Calculated properties

With DFT (r2SCAN), we obtain for rhombohedral LaGaO3 (R-3c) an average electron effective mass of 0.49 m_0. With DFT (r2SCAN), we obtain for Mn2SeS (Pmmn) a maximum eigenvalue of the hole effective-mass tensor of 0.66 m_0, a VB1–VB2 splitting at the VBM of 0.06 eV, a minimum energy separation to the next conduction band for states near the CBM of 0.00 eV and a minimum energy spacing between the highest and second-highest valence bands near the band edge of 0.01 eV. Calculations on Ba₃Ga₃SbSi₂O₁₄ (P321) with DFT (r2SCAN) yield a static εr of 10.5. With r2SCAN+rVV10, from the optical spectrum, we obtain for Co₂Se₂ICl (Pmm2) a Drude plasma energy ħω_p of 1.65 eV. Calculations on Cs₃ZnAsO (P6₃mc) with DFT (r2SCAN) yield a magnetic moment per atom of 0.00 μB per atom. Calculations on stannite Cu2ZnSiTe4 (I-42m) with hybrid DFT (HSE06) yield a calculated VBM–CBM gap of 1.11 eV. Experimentally, Cu2ZnSiTe4 (I-42m) has a band gap of 1.47 eV (tetragonal). With r2SCAN+rVV10, we obtain for Na₂ZrO₃ (C2/m) an electron effective mass for density of states calculations of 1.25 m_0, an electron effective mass in the lightest direction of 0.99 m_0, a m*e along the heaviest axis of 1.98 m_0, an interband spacing to the next-higher band at the electron band edge of 0.79 eV, a hole DOS mass of 10.01 m_0 and a hole effective mass in the lightest direction of 3.20 m_0. With r2SCAN+rVV10, for the best-conducting or the mean polarisation, we obtain for RbYI₃ (P6₃/mmc) a photon energy for an interband contribution of 1 to the imaginary permittivity (light polarized along the best-conducting direction or polarization-averaged) of 0.45 eV and an energy of the lowest-lying plasmon mode for the most conducting or the mean polarization of 1.67 eV. Calculations on anti-Ruddlesden-Popper Sr4P2O (I4/mmm) with hybrid DFT (HSE06) yield a calculated smallest direct gap of 1.98 eV. Calculations on NaAsS₂ (C2/c) with hybrid DFT (HSE06) yield a calculated smallest direct gap of 2.21 eV. In experiments on NaAsS2 (P21/c), the band gap is 2.23 eV. Calculations on RbCaSb (Pnma) (temperature: 300) with Boltzmann equation in PET-MAD (on a structure that the potential relaxed and DFT didn't) yield an orientationally averaged κph at room temperature from the BTE with MLIP force constants of 1.80 W/(m·K), a maximum directional lattice thermal conductivity κ_lat at room temperature (BTE with MLIP force constants) of 2.40 W/(m·K), a lowest principal lattice thermal conductivity (LTC) at room temperature from a phonon BTE calculation with a machine learning potential (MLP) of 1.40 W/(m·K), an anisotropy factor κ_lat(max)/κ_lat(min) at room temperature from the BTE with MLIP force constants of 1.67, a mean lattice contribution to the thermal conductivity at room temperature with all elements monoisotopic (Boltzmann equation, machine-learnt potential) of 1.80 W/(m·K) and a MLIP-BTE average phonon linewidth normalized by frequency at room temperature of 1.4 %. Calculations on N₂O₅ (C2/c) with r2SCAN+rVV10 yield an E_f of -0.19 eV/atom. When N2O5 (P63/mmc) is measured, the formation enthalpy is -43.1 kJ/mol, or -0.0638 eV per atom (at 298 K).